Computed values

formula, symmetry, system, functional, remark, result, measured
TaNbSe2Te2, "Cm, #8", -, PBE+D3(BJ), -, density of states within about 0.2 eV of the Fermi level 0.779 states/eV per atom, -
zirconium monosilicide, -, "slab model of the (010) surface, ≈10 Å thick, Zr → Pt substitution at the outermost Zr sites", PBE, -, density of states within about 0.2 eV of the Fermi level 0.476 states/eV per atom, -
L21 Ni2MnIn, -, -, PBEsol, -, density of states within about 0.2 eV of the Fermi level 0.666 states/eV per atom; mean Fermi velocity 4.566 10⁵ m/s; spin polarisation near the Fermi level -31.74 %; largest spin moment on one atom 3.354 μB, "ordered moment 3.7 μB (for Mn, 15 K, XMCD)"
D019 Fe3Ga, -, "(0001) face, film 4.1 angstroms in thickness", PBEsol, -, density of states within about 0.2 eV of the Fermi level 1.201 states/eV per atom; spin polarisation near the Fermi level -61.21 %; largest spin moment on one atom 2.439 μB, -
LiAl3, "I4/mmm, #139", -, PBE, -, density of states within about 0.2 eV of the Fermi level 0.333 states/eV per atom; mean Fermi velocity 11.06 10⁵ m/s, -
wilkmanite (trinickel tetraselenide), -, "(001) face, film 10.5 angstroms in thickness", BLYP, -, density of states within about 0.2 eV of the Fermi level 0.721 states/eV per atom, -
TiSi2, -, "(001) film, about 8 Å thick, with V for the outermost Ti", PBEsol, -, density of states within about 0.2 eV of the Fermi level 0.690 states/eV per atom, -
tin antimonide, "P4/mmm, #123", "(100) face, film 18.6 angstroms in thickness", PBE, doubtful, density of states within about 0.2 eV of the Fermi level 0.662 states/eV per atom, -
Pt, Fm-3m, "(110) surface, 12.6 Å film", PBE, -, density of states within about 0.2 eV of the Fermi level 1.905 states/eV per atom, -
Au2Cu2InSn, "I4mm, #107", "(100) face, film 4.0 angstroms in thickness", PBE, -, density of states within about 0.2 eV of the Fermi level 0.452 states/eV per atom, -
ZrTiSiGe, "P21/m, #11", -, PBEsol, -, density of states within about 0.2 eV of the Fermi level 0.392 states/eV per atom, -
orthorhombic nickel monogermanide, -, -, LDA, -, density of states within about 0.2 eV of the Fermi level 0.279 states/eV per atom, -